First-principles data

At the GGA-PBEsol level, YLaAl2O6 in P-3m1 shows a softest optical mode frequency at q = 0 (negative if unstable) of 100.9 1/cm. According to GGA-PBE, Sr2PdO3 in Immm has a softest optical mode frequency at q = 0 (negative if unstable) of -141.4 1/cm. According to PET-OMAD-S (machine-learned potential), Ta2Rh in I4/mcm has a softest optical mode frequency at q = 0 (negative if unstable) of 83.23 1/cm. At the PET-OMat-S (machine-learned potential) level, Mo4AlC3 in P6_3/mmc shows a softest optical mode frequency at q = 0 (negative if unstable) of 46.37 1/cm. At the GGA-PBE level, GaAl2 in P-3m1 (-1.5% uniaxial strain along [0001]) shows a softest optical mode frequency at q = 0 (negative if unstable) of 66.89 1/cm. At the PET-MAD-S 1.6 (machine-learned potential) level, CaHgBiF in P4/nmm (remark: doubtful: it relaxed to a cell whose proportions differ from the given one's by over 8%) shows a softest optical mode frequency at q = 0 (negative if unstable) of -36.19 1/cm. At the revPBE+U level, BaTiO3 in P4mm (on the lattice of PbTiO3) shows a softest optical mode frequency at q = 0 (negative if unstable) of 144.8 1/cm, a relative permittivity εr (electronic contribution, averaged over directions) of 4.752, a n∞ (orientational average) of 2.180 and an optical anisotropy Δn (ne − no) of -0.116. As measured, unstrained BaTiO3 (P4mm) has a refractive index of 2.365 (at 546 nm) and a size of the birefringence of 0.056 (single crystal, at 546 nm, 298 K). As measured, unstrained BaTiO3 (tetragonal perovskite, P4mm) has an electronic permittivity of 5.3 (single crystal, ellipsometry). At the PET-MAD-S 1.6 (machine-learned potential) level, WMo2 in P-3m1 (+1% biaxial strain in the (0001) plane) shows a softest optical mode frequency at q = 0 (negative if unstable) of 156.9 1/cm. According to rigid-ion Morse (force field), alpha-quartz germanium(IV) oxide (at 3 GPa) has a softest optical mode frequency at q = 0 (negative if unstable) of 146.4 1/cm. According to GGA-PBEsol, alpha-germanium(II) telluride in R3m (+1.6% biaxial strain in the (0001) plane, other dimensions held) has a softest optical mode frequency at q = 0 (negative if unstable) of 66.95 1/cm. According to SevenNet-0 (machine-learned potential), SnHfSi2S8 in Pmmm has a softest optical mode frequency at q = 0 (negative if unstable) of -251.0 1/cm. At the MACE-MPA-0 (machine-learned potential) level, BAlPSb in P3m1 shows a softest optical mode frequency at q = 0 (negative if unstable) of 71.46 1/cm.